First-principles data

Formula; Space group; Case; Functional; Remark; Result; measured
orthorhombic TlCaI3; Cmcm, #63; -; DFT (r2SCAN); -; E_form -1.4 eV/atom; -
orthorhombic PtCu5Al2; Pbam, #55; -; DFT (r2SCAN); -; magnetic moment 0.0 Bohr magnetons per atom; -
cubic Sc3Tl; Pm-3m, #221; (111) surface; DFT (r2SCAN); -; workfunction 3.8 eV; -
tetragonal BaPdGa2Ge; I4mm, #107; (103) surface; DFT (r2SCAN); -; r2SCAN-calculated energy of nondissociative adsorption of H2O -0.78 eV; -
rhombohedral MgCdO2; R-3m, #166; Be interstitial (Be(i)); DFT (r2SCAN); -; "volume occupied by a single inserted Be atom 17.3 Å^3; change in total magnetic moment of the cell on adding one Be atom 0.00 μ_B"; -
orthorhombic Pd4Te; Fdd2, #43; -; RPBE; −2.00 eV on another face; RPBE adsorption energy of O relative to that of OOH -2.24 eV; -
orthorhombic TaNb3C4; Cmmm, #65; dilute limit of Sb doping; DFT (r2SCAN); -; "dissolution energy of antimony 4.78 eV; Sb dissolution enthalpy under solute-saturated conditions 4.78 eV; volume change per Sb solute atom 5.0 Å^3"; -
trigonal Sb4As2Se3; P-3m1, #164; -; HSE06+D3; -; E_form -0.1 eV/atom; -
Sc4C3; I-43d; -; DFT (r2SCAN); -; E_form -0.6 eV/atom; -
tetragonal Sr2Ge2Bi; P4/mbm, #127; (110) surface; RPBE; -; RPBE E_ads(N2, molecular) -0.12 eV; -
orthorhombic PrAsO; Imm2, #44; (001) surface; DFT (r2SCAN); -; surface energy 0.8 J/m2; -
orthorhombic CsBiHgTe3; Cmcm, #63; -; r2SCAN+rVV10; -; bulk modulus B_0 22 GPa; -
triclinic NaHf5Te10; P-1, #2; -; r2SCAN+rVV10; -; V/N 32 Å³ per atom; -
CdZn3O4; Pmn21; (210) surface; DFT (r2SCAN); -; surface energy 1.0 J/m2; -
monoclinic ThCu2Ge2; C2/m, #12; -; DFT (r2SCAN); -; bulk modulus B_0 122 GPa; -
tetragonal ErUN2; P4/mmm, #123; -; DFT (r2SCAN); -; V/N 14 Å³ per atom; -
rhombohedral Li2Ta4O11; R-3c, #167; -; hybrid DFT (HSE06); -; computed bandgap 5.0 eV; -
cubic Zr4As3; I-43d, #220; -; r2SCAN+rVV10; -; E_form -1.2 eV/atom; -
orthorhombic Dy3InSe2; Immm, #71; -; r2SCAN+rVV10; -; "theoretical density 8.34 g/cm³; energy above the convex hull of competing phases 8 meV atom⁻¹; electronic density of states at the Fermi level N(E_F) 0.20 per eV per atom"; -
tetragonal Pd7In; I4/mmm, #139; F interstitial (F(i)); DFT (r2SCAN); -; "interstitial fluorine binding energy -0.36 eV; volume occupied by a single inserted F atom 17.5 Å^3; change in total magnetic moment of the cell on adding one F atom 6.04 μ_B"; -
rhombohedral Ca2SeI2; R-3m, #166; -; HSE06+D3; -; E_form -2.0 eV/atom; -
tetragonal PdCd; P4/mmm, #123; (101) surface; DFT (r2SCAN); -; workfunction 4.5 eV; -
rhombohedral Ba3Y4O9; R32, #155; -; hybrid DFT (HSE06); -; computed minimum direct energy gap 4.79 eV; Ba3Y4O9 (R3): band gap = 5.59 eV (powder, diffuse reflectance)
orthorhombic Tb2FeCo2; Cmce, #64; -; DFT (r2SCAN); 4f moments left out; "largest atom-resolved magnetic moment 2.53 μ_B; magnetization 0.00 T; abs((N_↑ − N_↓)/(N_↑ + N_↓)) at E_F 0.00 %; energy of the lowest non-ferromagnetic order relative to the ferromagnetic state -31 meV per magnetic atom"; -
tetragonal LiMg2; I4/mmm, #139; -; DFT (r2SCAN); -; V/N 21 Å³ per atom; -
tetragonal LiSi; I4_1/a, #88; (110) surface; DFT (r2SCAN); -; surface energy 0.8 J/m2; -
trigonal Nb2CSe2; P-3m1, #164; (0001) surface; vdW-DF-cx; -; surface energy 0.2 J/m2; -
rhombohedral Ti2V2C3; R-3m, #166; -; r2SCAN+rVV10; -; computed bandgap 0.0 eV; -
monoclinic Sr2PdCu; P2_1/m, #11; (100) surface; RPBE; relaxed again to a volume 9% larger than its try's; "H adsorption energy (RPBE) -0.21 eV; S adsorption energy (RPBE) -2.546 eV; DFT-RPBE ΔΔE_ads(H − S) 2.34 eV"; -
tetragonal Sm2TmSi2; P4/mbm, #127; -; DFT (r2SCAN); "4f moments left out; the magnetic order is undecided"; magnetic moment 0.1 Bohr magnetons per atom; -
CuCrAs2Se6; C2; (131) surface; r2SCAN+rVV10; perhaps lowered by a distortion; surface energy 0.4 J/m2; -
tetragonal Cu4Si; I4/m, #87; (121) surface; DFT (r2SCAN); on (121), next to Cu; "r2SCAN E_act for surface dissociation of H2 (gas-phase initial state) 0.408 eV; E_FS(H2 dissociation, adjacent fragments, r²SCAN) -0.72 eV; energy of the H2 dissociation transition state with the r2SCAN functional 0.41 eV"; -